| compound | symmetry | case | lab value | method | remark | result |
|---|---|---|---|---|---|---|
| π-erbium orthoborate | - | - | - | DFT-r2SCAN | - | density 7.09 g/cm³; energy above competing phases -59 meV/atom |
| Cs6Ag3BiTa2Te12 | C2/c | - | - | r2SCAN+rVV10 | - | shear modulus 6 GPa; Young's modulus 16 GPa |
| La<sub>3</sub>GeTe<sub>2</sub>(131) surface | C2/m, No. 12 | - | - | r2SCAN+rVV10 | - | surface energy 0.7 J/m² |
| Ti<sub>6</sub>Zr<sub>2</sub>GdBa<sub>6</sub>KO<sub>24</sub> | Cm, No. 8 | - | - | DFT-HSE06 | - | computed band gap 3.9 eV |
| Al<sub>5</sub>Cd<sub>6</sub>Cu<sub>6</sub>GeS<sub>18</sub> | P1, No. 1 | - | - | r2SCANh | - | formation energy -0.9 eV per atom |
| CoYSi | Pnma, No. 62 | - | - | DFT-r2SCAN | - | shear modulus 63 GPa; Young's modulus 155 GPa |
| Ge23WN32 | R-3m | - | - | DFT-r2SCAN | - | density 6.82 g/cm³; energy above competing phases 147 meV/atom; cohesive energy 4.51 eV/atom |
| SnIn<sub>2</sub>MgN<sub>4</sub>(102) surface | I-4, No. 82 | - | - | r2SCAN+rVV10 | - | surface energy 1.9 J/m² |
| Zn26ZrSe27 | F-43m | - | - | r2SCAN+rVV10 | the magnetic order is undecided | magnetic moment 0.0 μB per atom |
| Mg3Zn5Hf4O16 | P2 | - | - | revTPSS | - | formation energy -2.5 eV per atom |
| La2IrSi3 | P6/mmm | - | - | r2SCAN+rVV10 | - | bulk modulus 107 GPa |
| Co<sub>3</sub>Sc<sub>2</sub>Si(10-13) surface | P6<sub>3</sub>/mmc, No. 194 | - | - | DFT-r2SCAN | - | surface energy 2.0 J/m² |
| NiCo<sub>2</sub>Nb<sub>2</sub>TiSi<sub>3</sub> | Pnma, No. 62 | - | - | DFT-r2SCAN | - | mean linear thermal expansion at 300 K in the full quasi-harmonic approximation by r2SCAN 7.4 10⁻⁶/K; share of the positive part of the expansion at 300 K that modes with a negative Grüneisen parameter cancel, by r2SCAN 0.00 % |
| SnNaN | P6<sub>3</sub>mc, No. 186 | - | volume = 17.44 Å³/atom (220 K, diffraction) | r2SCAN+rVV10 | - | volume 17 Å³ per atom |
| HgNbTa<sub>2</sub> | P4/nmm, No. 129 | - | - | DFT-r2SCAN | - | volume 19 Å³ per atom |
| BiBa<sub>4</sub>Se<sub>3</sub> | Pm-3m, No. 221 | - | - | r2SCAN+rVV10 | - | density 5.38 g/cm³; energy above competing phases 143 meV/atom; cohesive energy 4.37 eV/atom; states at Fermi level 0.36 per eV per atom |
| Pt6Al3Ge2Si | P21 | - | - | DFT-r2SCAN | - | volume 16 Å³ per atom |
| wurtz-stannite CdLi<sub>2</sub>SiS<sub>4</sub> | - | - | density = 2.88 g/cm³ (orthorhombic, X-ray density) | DFT-r2SCAN | - | density 2.84 g/cm³; energy above competing phases -31 meV/atom; cohesive energy 3.73 eV/atom |
| thulium aluminum garnet | Pm, No. 6 | - | - | DFT-HSE06 | 4f levels left out | computed least direct gap 6.83 eV |
| LuSe | R3m | (01-15) surface | - | RPBE | - | adsorption energy of N by RPBE -1.34 eV |
| Zr<sub>4</sub>HfMgN<sub>6</sub>(201) surface | C2/m, No. 12 | - | - | DFT-r2SCAN | - | surface energy 1.9 J/m² |
| Zn<sub>3</sub>Sr<sub>3</sub>CsSi<sub>20</sub> | P4<sub>2</sub>/mmc, No. 131 | - | - | DFT-r2SCAN | - | magnetic moment 0.0 μB per atom |
| NiLaGe<sub>2</sub> | Cmcm, No. 63 | - | - | DFT-r2SCAN | - | bulk modulus 101 GPa |
| Ti2Fe2Os2AlSb | P-4m2 | - | - | DFT-r2SCAN | - | computed band gap 0.6 eV |